Computed values

Within HSE, Bi2RuCoO6 [C2/m] (at 3 GPa) (remark: doubtful) is found to have a magnetic moment per atom of 0.5 μB per atom.

V4GaTe8 [F-43m] was studied in r²SCAN, where its magnetic moment per atom equals 0.5 μB per atom.

Fe₅Ni₃Pt₂ [#166] was studied in GGA-PBE, where its magnetic moment per atom equals 1.8 μB per atom.

TiGa₃O₆ [#146] was studied in PW91, where its magnetic moment per atom equals 0.1 μB per atom.

Within GGA-PBEsol, Co₃Al₂GeO₈ [#44] is found to have a magnetic moment per atom of 0.1 μB per atom.

VO2(B) [C2/m] was studied in DFT-LDA, where its magnetic moment per atom equals 0.3 μB per atom.

GdPd [#63] (-1.5% [010] uniaxial strain) was studied in LAK, where its magnetic moment per atom equals 3.8 μB per atom.

Fe₅CuSe₆ [#148] ((0001) plane strained biaxially by +1%) was studied in GGA-PBEsol, where its magnetic moment per atom equals 0.9 μB per atom.

Within GGA-PBEsol, Fe₂Si [#194] (fixed Fe₂Ge cell) is found to have a magnetic moment per atom of 1.1 μB per atom.

Within GGA-PBEsol, CoAlF₅ [#71] is found to have a magnetic moment per atom of 0.4 μB per atom.

Co2VO5 [Cmc21] was studied in PBE+U, where its magnetic moment per atom equals 0.0 μB per atom.

Within PBE+U, La4V6O19 [C2] is found to have a magnetic moment per atom of 0.0 μB per atom.

Within GGA-PBEsol, V2FeAu [P4/mmm] is found to have a magnetic moment per atom of 0.2 μB per atom.

NiFe [#129] was studied in GGA-PBEsol, where its magnetic moment per atom equals 1.5 μB per atom. Experimentally, NiFe (alloy, Fm-3m) has a saturation moment per atom of 1.64 μB (magnetic induction).

Within DFT-LDA, Ge₂VSbTe₅ [#156] is found to have a magnetic moment per atom of 0.2 μB per atom.

Within r²SCAN, Nb₂MoWFe₈ [#156] is found to have a magnetic moment per atom of 1.5 μB per atom.

Within GGA-PBE, DyPtBi [#216] ((001) plane strained biaxially by +1%) (remark: doubtful: the cells may be in different spin or electronic states, so their differences needn't come from the stated change) is found to have a magnetic moment per atom of 1.6 μB per atom.

CoCr3O7 [R-3] was studied in r²SCAN, where its magnetic moment per atom equals 0.3 μB per atom.

antiperovskite Fe₃GaN (spin-polarized, FM) was studied in GGA-PBE, where its magnetic moment per atom equals 1.1 μB per atom.

Nd₂CuO₄ [#139] (-1.5% [001] uniaxial strain) was studied in DFT-LDA, where its magnetic moment per atom equals 0.8 μB per atom.

Within LDA+U, Ni₂HfTiO₆ [#146] ((0001) plane strained biaxially by -0.8%) is found to have a magnetic moment per atom of 0.4 μB per atom.

Within GGA-PBE, MnFePt₂ [#10] (fixed MnFeCo₂ cell) is found to have a magnetic moment per atom of 1.3 μB per atom.

Mn₃GeO₄ [#8] (+2% strain along [010], no Poisson relaxation) was studied in rev-vdW-DF2, where its magnetic moment per atom equals 1.7 μB per atom.

FeCo₂PtNi₄ [#99] was studied in GGA-PBE, where its magnetic moment per atom equals 1.1 μB per atom.